Calculated properties

At the r2SCAN+SOC level, TiW2Ga in P4/mmm shows an enthalpy of formation of -0.04 eV atom⁻¹. According to HSE06 hybrid DFT, Nb2Pt in I4/mcm (at p = 3 GPa) has a lowest ω_opt(Γ) (< 0 if imaginary) of 97.48 cm-1. According to rigid-ion Morse (force field), ZrGeO4 in I41/a (at 10 GPa) (remark: without LO-TO splitting) has a top zone-centre optical mode of 944 cm-1. Measurements on ZrGeO4 (I41/a) at ambient pressure find a highest zone-centre phonon of 802 cm⁻¹ (powder, Raman spectroscopy). At the r2SCAN meta-GGA level, YMn2Ga2C in P4/mmm ([100] axis strained uniaxially by -3%) shows a mean atomic volume of 14.7 A^3/atom. According to r2SCAN+rVV10, CoPdNi4 in Cmmm (+2.25% biaxial (001) strain at constant perpendicular cell length) has a density of states within about 0.2 eV of the Fermi energy of 1.089 states/eV per atom, a near-E_F spin polarization of -70.97 % and a largest on-site spin moment of 2.142 μ_B. According to GGA-PBEsol, ScZrN in P3m1 has a cell parameter a of 3.217 Å, a lattice parameter c of 5.304 Å, a theoretical density of 5.247 g/cm3 and an average nearest-neighbor distance of 2.219 Å. According to GGA-PBEsol, CaLu2SnO6 in R3 has an enthalpy of formation of -2.93 eV atom⁻¹. At the GGA-PBEsol level, Zn7S2Se2Te3 in C2/m (cell parameters taken from Sn7S2Se2Te3) shows a lowest ω_opt(Γ) (< 0 if imaginary) of -87.86 cm-1. According to r2SCAN meta-GGA, Ba2LaRuO6 in R-3 ([0001] axis strained uniaxially by +2%) (remark: not the ground state) has a mean atomic volume of 15.8 A^3/atom. Experimentally, unstrained Ba2LaRuO6 (P-1) has a volume of 15.59 Å³/atom (diffraction). At the DFT-LDA level, Ag4LaY in F-43m shows an enthalpy of formation of -0.19 eV atom⁻¹. At the r2SCAN+rVV10 level, spinel nickel germanate shows a mean atomic volume of 9.8 A^3/atom. At the rMS-RPBEl level, Sc2PdRh in P4/mmm shows an enthalpy of formation of -0.96 eV atom⁻¹. According to MACE-MPA-0 (machine-learned potential), BaScAs in P4/nmm has a mean atomic volume of 34.1 A^3/atom. At the GGA-PBEsol level, InAlS2 in Pnma shows a theoretical density of 3.719 g/cm3, an average nearest-neighbor distance of 2.378 Å, a cell parameter a of 7.689 Å, a b-axis length of 3.681 Å, a lattice parameter c of 13.00 Å and an average distance from the S site to the atoms in its nearest-neighbour shell of 2.282 Å. According to r2SCAN meta-GGA, Mg3ZnO4 in P4/mmm ([100] axis strained uniaxially by -4.5%) has an E(ε) − E(0) of 20.15 meV per atom and an axial stress under uniaxial loading (tensile positive) of -15.71 GPa. According to BEEF-vdW, Ag2HgSnS3Se in Cm ([010] axis strained by +2%, remaining dimensions unchanged) has an E(ε) − E(0) of 1.897 meV per atom and an axial stress under uniaxial loading (tensile positive) of 1.155 GPa. According to r2SCAN meta-GGA, RuAl2 in I4/mmm has an incompressibility of 185 GPa. At the PET-OMat-S (machine-learned potential) level, KLa2NbO6 in C2/m (-1.5% biaxial strain in the (010) plane) shows an E(ε) − E(0) of 4.276 meV per atom and an average in-plane stress (tensile positive) of -2.920 GPa. According to r2SCAN meta-GGA, LaLu3N2Se2F2 in Cm has a hole effective mass (harmonic mean over directions) of 0.755 m0, a largest normal-mode wavenumber at the simulation cell's Brillouin-zone center of 596.7 cm-1 and a mixing energy relative to La2NSeF and Lu2NSeF in the C2/m structure of 52.96 meV per atom. At the MS0 level, TaNb3P2N2 in Cm (remark: doubtful: it includes the strain energy of another functional's geometry) shows a mixing energy relative to TaNb3P4 and TaNb3N4 in the Cm structure of 254.9 meV per atom. At the HSE06 hybrid DFT level, HgBeZn2S2Se2 in P2 shows an enthalpy of formation of -0.75 eV atom⁻¹. According to r2SCAN meta-GGA, Ni2In3 in P-3m1 ([11-20] axis strained uniaxially by +0.8%) has a cell parameter a of 4.372 Å, a lattice parameter c of 5.302 Å, a theoretical density of 8.688 g/cm3, an average nearest-neighbor distance of 2.624 Å, a d_min(Ni–first shell) of 2.622 Å and a maximum distance from Ni to its first-shell neighbors of 2.952 Å. In experiments on unstrained Ni2In3 (δ', D5_13, P-3m1), a = 4.387, c = 5.295 Å. According to GGA-PBEsol, hexagonal tantalum diboride (under biaxial strain of -1.2% in the (10-10) plane) has a density of states within about 0.2 eV of the Fermi energy of 0.324 states/eV per atom, a mean carrier speed at the Fermi energy of 8.891 10⁵ m/s, an E(ε) − E(0) of 5.491 meV per atom and an average in-plane stress (tensile positive) of -8.394 GPa. At the HSE06 hybrid DFT level, Zr3CuAu2Ga3Sn3 in P-1 shows a density of states within about 0.4 eV of the Fermi energy of 0.314 states/eV per atom and a mixing energy relative to ZrAuGaSn and ZrCuGaSn in the Pmmm structure of 2.850 meV per atom.